{"compound": "ordered ScBr0.5Cl2.5", "space_group": "P1", "method": "GW (G0W0 from HSE06)", "theoretical bandgap [eV]": 6.6}
{"compound": "Ag2ZnSiS4", "space_group": "Pc", "method": "DD-PBE0", "theoretical bandgap [eV]": 3.1, "measured": "band gap 3.28 eV (monoclinic, direct)"}
{"compound": "copper chromium diselenide (CuCrSe2)", "space_group": "R3m", "system": "at 10 GPa", "method": "HSE12", "remark": "doubtful", "theoretical bandgap [eV]": 0.9}
{"compound": "LaSeF", "space_group": "P4/nmm", "system": "on the lattice of YSeF", "method": "RS-DDH", "theoretical bandgap [eV]": 1.5, "measured": "unstrained LaSeF (P4/nmm): band gap 2.2 eV"}
{"compound": "scheelite-type calcium molybdenum oxide", "space_group": "I4_1/a", "method": "HSE", "theoretical bandgap [eV]": 4.9, "measured": "band gap 4.5 eV (tetragonal scheelite, single crystal, optical absorption)"}
{"compound": "MgRh2CuB", "space_group": "P4/mmm", "system": "on the lattice of MgRh2PtB", "method": "DFT-LDA", "theoretical bandgap [eV]": 0.0}
{"compound": "WNb", "space_group": "Fd-3m", "system": "on the lattice of TaNb", "method": "r2SCAN+rVV10", "theoretical bandgap [eV]": 0.0}
{"compound": "Li3TaS3Te", "space_group": "R3m", "method": "DSH", "theoretical bandgap [eV]": 4.7}
{"compound": "TaNi5", "space_group": "Cmmm", "system": "on the lattice of VNi5", "method": "r²SCAN", "theoretical bandgap [eV]": 0.0}
{"compound": "L12 Fe3Ga", "space_group": "Pm-3m", "system": "+1.5% shear strain between [001] and [110]", "method": "HSE", "theoretical bandgap [eV]": 0.0}
{"compound": "LiSr4B3N6", "space_group": "Im-3m", "system": "on the lattice of LiCa4B3N6", "method": "GGA-PBEsol", "theoretical bandgap [eV]": 2.4}
{"compound": "NbCr2", "space_group": "I4_1/amd", "method": "HSE12s", "theoretical bandgap [eV]": 0.0}
{"compound": "Pt3S2Se4", "space_group": "P3m1", "method": "HLE17", "theoretical bandgap [eV]": 0.0}
{"compound": "CuAlS2", "space_group": "P63/mmc", "method": "r2SCAN+D4", "theoretical bandgap [eV]": 1.7, "measured": "CuAlS2 (chalcopyrite, I-42d): band gap 3.5 eV (direct)"}
{"compound": "NaSnCl3", "space_group": "R3c", "method": "r²SCAN", "theoretical bandgap [eV]": 3.9}
{"compound": "Rb4Li2BiSb", "space_group": "Amm2", "system": "+3% uniaxial strain along [001]", "method": "mTASK", "theoretical bandgap [eV]": 2.8}
{"compound": "MoTa4NbC6", "space_group": "P3m1", "method": "HSE", "theoretical bandgap [eV]": 0.0}
{"compound": "lithium triniobate (LiNb3O8)", "space_group": "C2/c", "method": "TPSSh", "theoretical bandgap [eV]": 3.9, "measured": "LiNb3O8 (P21/c): band gap 3.76 eV (powder, diffuse reflectance)"}
{"compound": "AgFeI4", "space_group": "I-4", "method": "B1WC", "remark": "not the ground state", "theoretical bandgap [eV]": 1.6}
{"compound": "W2CrSe4Te2", "space_group": "P3m1", "system": "-2.4% uniaxial strain along [0001]", "method": "GW (G0W0 from HSE06)", "remark": "not the ground state; doubtful: the differences between the cells may be largely numerical noise or rounding", "theoretical bandgap [eV]": 1.0}
{"compound": "disodium disulfide (NaS)", "space_group": "C2/m", "method": "LC-ωPBE", "theoretical bandgap [eV]": 7.9}
{"compound": "ordered In0.75Ga0.25P0.75As0.25", "space_group": "Cm", "system": "-2.4% biaxial strain in the (001) plane", "method": "DSH", "theoretical bandgap [eV]": 1.2}
{"compound": "BaTaNbF6", "space_group": "P312", "method": "PBEsol+DMFT", "theoretical bandgap [eV]": 0.3}
{"compound": "SrPd2Ge2", "space_group": "I4/mmm", "method": "HSE", "theoretical bandgap [eV]": 0.0, "measured": "band gap 0 eV (a metal, no gap)"}